crystal; space group; system; functional; remark; result; experimental value
hexagonal Y4InN3; P63/mmc; -; r2SCAN meta-GGA; -; average volume per atom 18 Å³ per atom; -
rhombohedral ordered Hf0.5Zr2.5N2; R-3m; -; r2SCAN meta-GGA; -; "shear modulus μ 112 GPa; elastic modulus 283 GPa"; -
Hf3CuO; Cmcm; -; derived from r²SCAN and from the RPA on formation and cohesion (on r²SCAN's orbitals); -; absolute difference between the RPA and DFT formation energies 0.068 eV atom⁻¹; -
wurtzite-derived Zn2PN3; -; -; r²SCAN+rVV10; -; "shear modulus μ 104 GPa; elastic modulus 266 GPa"; -
AlPSe2S2; P222; -; HSE06 hybrid DFT; -; average volume per atom 34 Å³ per atom; -
orthorhombic HfVW; Cmcm; -; r2SCAN meta-GGA; -; "shear modulus μ 51 GPa; elastic modulus 140 GPa"; -
tetragonal Cu3SiO4; I-42m; -; r²SCAN+U; -; "density ρ 5.30 g/cm^3; energy above the convex hull of competing phases 104 meV atom⁻¹"; -
LuSnSbO6; P312; -; r2SCAN meta-GGA; -; "density ρ 7.73 g/cm^3; energy above the convex hull of competing phases 190 meV atom⁻¹; cohesive energy 5.19 eV atom⁻¹"; -
BiSb3S6; P21/m; -; r²SCAN+rVV10; -; "shear modulus μ 17 GPa; elastic modulus 44 GPa"; -
rhombohedral LiScSe2; R-3m; -; r²SCAN+rVV10; -; average volume per atom 20 Å³ per atom; -
kesterite Cu2ZnGeS4; I-4; -; HSE06 hybrid DFT; -; calculated band gap 1.9 eV; band gap = 2.11 eV (10 K, optical transmission)
chalcopyrite ZnSnP2; I-42d; -; the RPA on formation and cohesion (on r²SCAN's orbitals); from white Sn; RPA formation energy -0.30 eV atom⁻¹; formation enthalpy = -86.6 kJ/mol, or -0.224 eV/atom
rhombohedral Zn3Al2Te6; R3; -; r²SCAN+rVV10; -; "density ρ 5.15 g/cm^3; energy above the convex hull of competing phases 19 meV atom⁻¹; cohesive energy 3.03 eV atom⁻¹"; -
tetragonal TbTiSi; P4/nmm; temperature: 300; r2SCAN meta-GGA; "without scattering by electrons or spins; metallic, and in good metals electrons carry most of the heat; the lattice part leaves out scattering by electrons, so may be too high"; "lattice contribution to the thermal conductivity at 300 K, maximized over direction (Boltzmann equation, r2SCAN functional) 15.20 W m⁻¹ K⁻¹; average LTC at 300 K excluding isotope scattering, from r2SCAN Boltzmann transport calculations 14.08 W m⁻¹ K⁻¹; a-axis lattice thermal conductivity at 300 K (r2SCAN, phonon BTE) 15.20 W m⁻¹ K⁻¹; component of the lattice thermal conductivity tensor along b at 300 K (DFT-r2SCAN, BTE) 15.20 W m⁻¹ K⁻¹; lattice thermal conductivity κL in the c direction at 300 K from the phonon BTE with the r2SCAN functional 11.59 W m⁻¹ K⁻¹"; -
tetragonal CrTiO4; I41md; -; r²SCAN+U; -; "density ρ 4.55 g/cm^3; energy above the convex hull of competing phases 52 meV atom⁻¹; DOS at EF 0.04 per eV per atom"; -
tetragonal V8Co (211) surface; I4/mmm; -; r2SCAN meta-GGA; -; E_surf 2.9 J/m^2; -
orthorhombic Ag3PTe4; Pmn21; -; G₀W₀@r²SCAN, before the exciton; -; calculated G₀W₀ quasiparticle gap (excitonic effects neglected) 0.52 eV; -
alpha-cristobalite SiO2; P41212; -; r²SCAN0; -; calculated band gap 8.7 eV; SiO2 (hexagonal, P3121): band gap = 8.9 eV (direct)
tetragonal Li2CdGeS4; I-4; -; r2SCAN meta-GGA; -; heat of formation -1.0 eV atom⁻¹; -
rocksalt SrO; Fm-3m; -; SCAN; -; net magnetic moment μ 0.0 μB per atom; -
rhombohedral HgGa4As4Se; R3m; -; r²SCAN+rVV10; -; heat of formation -0.4 eV atom⁻¹; -
hexagonal ordered Zr0.25Ti0.75 (11-20) surface; P63/mmc; -; r2SCAN meta-GGA; -; WF 3.4 eV; -
MnFe2Al3; P4/mmm; -; DFT (PBEsol); -; "maximum on-site magnetic moment 2.09 μ_B; μ_0M_s 0.15 T; magnitude of the spin polarization at the Fermi level 41 %; energy gain of the FM state over the most stable alternative spin configuration 11 meV per magnetic atom"; -
hexagonal Zr5Sn3O; P63/mcm; -; r2SCAN meta-GGA; -; net magnetic moment μ 0.0 μB per atom; -
SrPaCl6; R-3; -; derived from the RPA on the spins' coupling (on r²SCAN+U's orbitals); too small to rank the orders; ΔE_RPA = E(FM) − E(lowest antiparallel order) 0.0 meV per magnetic atom; -
rhombohedral Pb3SnTe4 (01-18) surface; R-3m; -; r²SCAN+rVV10; -; valence band maximum below the vacuum level 4.6 eV; -
Pb4SeS3; R-3m; (01-18) surface; r2SCAN meta-GGA; -; valence band maximum below the vacuum level 4.7 eV; -
orthorhombic NbNiAl (103) surface; Imma; -; r2SCAN meta-GGA; -; WF 4.2 eV; -
Mg2GeSiN4; Pmn21; -; AFQMC on cohesion (with the RPA's size correction); -; "AFQMC cohesive energy 4.927 eV atom⁻¹; correlation fraction of the cohesive energy (E_coh^corr/E_coh) 41 %"; -
zincblende BAs; -; -; DFT (PBEsol); -; "shear modulus μ 129 GPa; elastic modulus 296 GPa"; shear modulus = 128 GPa (zincblende, single crystal, averaged), Young's modulus = 388 GPa (cubic, single crystal)
triclinic Bi2S6O21; P-1; -; r²SCAN+rVV10; -; "shear modulus μ 20 GPa; elastic modulus 52 GPa"; -
tetragonal Mn4Fe2Ga3 (001) surface; I4/mmm; -; r2SCAN meta-GGA; -; E_surf 1.5 J/m^2; -